DFT results

According to r2SCAN meta-GGA, Ti4AlN2 [Cmcm] has a bulk modulus of 185 GPa. At the r2SCAN meta-GGA level, the (0001) CaAl$_{2}$As$_{2}$O$_{7}$ surface [R32] shows an ionization potential of 5.31 eV. According to r2SCAN+rVV10, Cs$_{2}$BaBr$_{4}$ [I$\bar{4}$2d] has a shear modulus of 9 GPa and a Young's modulus of 23 GPa. According to r2SCAN meta-GGA, K6Si10O23 [Amm2] has a net moment of 0.00 μB per atom. At the r2SCAN meta-GGA level, ScHf$_{6}$N$_{8}$ [Fm$\bar{3}$m] shows a density of 11.30 g/cm³, an energy above competing phases of 28 meV/atom, a cohesive energy of 7.29 eV/atom and a states at Fermi level of 0.12 per eV per atom. According to r2SCAN meta-GGA, ScNi$_{2}$Si$_{2}$ [I4/mmm] has a bulk modulus of 155 GPa. According to r2SCAN meta-GGA, PdS$_{2}$ (palladium disulfide) [C2/c] has a volume of 18.4 Å³ per atom. In experiments on PdS2 (Pbca), the volume is 18.99 Å³/atom (diffraction). According to r2SCAN+rVV10, Mg$_{2}$Cd$_{2}$Te$_{3}$Se [C2] has an energy of formation of -0.84 eV per atom. According to DFT (PBEsol), the (131) Hf$_{6}$N$_{5}$ surface [C2/m] has a surface energy of 1.72 J/m². At the MPB, on r2SCAN with the gap of HSE06 level, ilmenite magnesium metastannate shows a least pitch of two waveguides at 633 nm of 1364 nm. According to r2SCAN meta-GGA, AgTa$_{2}$Te$_{4}$ [Pm] (remark: metallic, and in good metals electrons carry most of the heat) has a Debye mean of the sound speeds of 1.83 km/s, a highest sound speed in any direction of 3.83 km/s, a lowest sound speed in any direction of 1.23 km/s, an acoustic impedance of a polycrystal of 27.8 MRayl and a least lattice thermal conductivity at 300 K by Cahill's model of 0.40 W/(m K). At the perturbation theory (r2SCAN) level, gamma-indium(III) selenide [P6$_{1}$] shows an electronic permittivity, as AMSET was given it of 6.8. At the r2SCAN meta-GGA level, the (201) surface of LaPd2Al2 [P4/nmm] shows a surface energy of 1.32 J/m². According to an independent-particle absorption spectrum (r2SCAN+rVV10, shifted to HSE06's gap), Cu$_{3}$TaTe$_{2}$Se$_{2}$ [Cmm2] has a calculated height of the onset of absorption above the band gap of 0.70 eV, a birefringence at 589 nm of 0.186 and a refractive index at 589 nm of 3.26. At the r2SCAN+rVV10 level, the (10$\bar{1}$) surface of Li$_{2}$Ti$_{3}$O$_{7}$ (lithium trititanate) [P2$_{1}$/m] shows a surface energy of 0.96 J/m². According to PBE0, YScO$_{3}$ (yttrium scandate) [Ibca] has a static permittivity of 15.3. In experiments on YScO3 (amorphous), the static permittivity is 17 (film). At the r2SCAN, from the optical spectrum level, Ho$_{3}$InN [Pm$\bar{3}$m] shows a plasma energy of the free electrons of 3.31 eV. According to r2SCAN meta-GGA, LaCF [C2/m] has a volume of 16.6 Å³ per atom. According to HSE06 hybrid DFT, Na$_{2}$PbO$_{3}$ (sodium plumbate) [C2/c] has a volume of 12.7 Å³ per atom. At the phonons at Γ and the response to a field (r2SCAN) level, Cu2Ga2Te3Se [C2] shows a static permittivity, as AMSET was given it of 13.4 and a polar phonon's effective energy of 26 meV. At the HSE06 hybrid DFT level, Mg2NbN3 [Cmc21] shows a calculated band gap of 3.80 eV. At the Boltzmann equation in the hybrid HSE06 level, AgV$_{2}$O$_{6}$ [P$\bar{1}$] (temperature: 300) shows a mean width of the phonons, as a share of their frequency, at 300 K by the Boltzmann equation in HSE06 of 2.82 % and a share of the lattice thermal conductivity that is tunnelling between modes at 300 K by the Boltzmann equation in HSE06 of 8.46 %. At the r2SCAN+rVV10, at 300 K with vibrations level, Cu$_{2}$InAlTe$_{4}$ [I$\bar{4}$] shows a volume at 300 K with vibrations by r2SCAN of 28.64 Å³ per atom. At the r2SCAN+DMFT at 600 K with no U on the anions level, Ni$_{2}$GaSbO$_{6}$ [R3] shows a photon energy at which an insulator's absorption reaches 5 per μm by DMFT of 3.0 eV, a solar absorptance of an insulator's 200 nm film by DMFT of 18 %, an absorption coefficient at 633 nm by DMFT of 0.9 per μm and a reflectance at 633 nm by DMFT of 14 %. According to r2SCAN meta-GGA, Sc$_{4}$NbN$_{5}$ [I4/m] has a volume of 11.1 Å³ per atom. According to Boltzmann equation in r2SCAN, GdTiSbO$_{6}$ [P312] (remark: without scattering by spins) has a ratio of the best direction's lattice thermal conductivity to the worst's at 300 K by the Boltzmann equation in r2SCAN of 1.23, a lattice thermal conductivity in r2SCAN at 300 K in the worst direction of 6.06 W/(m K) and a mean lattice thermal conductivity at 300 K by the Boltzmann equation in r2SCAN of 6.99 W/(m K). According to r2SCAN meta-GGA, CrB-type YGe [Cmcm] has a width of the hyperbolic range of photon energy of 0.45 eV, a chroma C* of 5, a lightness L* of 71, a redness a* of -2, a yellowness b* of -4 and a least plasma energy over polarisations of 1.99 eV. According to r2SCAN meta-GGA, mullite-type Bi$_{2}$Al$_{4}$O$_{9}$ has a lattice thermal conductivity in its best direction at 300 K by the Boltzmann equation in r2SCAN of 9.46 W/(m K). At the r2SCAN+rVV10 level, the (10$\bar{1}$4) ternary skutterudite Ge$_{3}$Ir$_{2}$S$_{3}$ surface shows a surface energy of 1.56 J/m². According to r2SCAN+U, with HSE06's ε∞, olivine MgNiSiO$_{4}$ has a static permittivity of 7.0. In the lab, MgNiSiO4 (Pnma) shows a static permittivity of 6.61 (olivine, ceramic, microwave frequency, 91.1% dense, Hakki-Coleman resonator). At the r2SCAN meta-GGA level, Li$_{2}$CrO$_{4}$ (lithium chromate) [Pmn2$_{1}$] shows an energy of formation of -2.12 eV per atom. As measured, Li2CrO4 (R-3) has a formation enthalpy of -331.9 kcal/mol (298 K). According to HSE06 hybrid DFT, Cd$_{3}$O$_{2}$S [Cc] has a calculated least direct gap of 1.14 eV.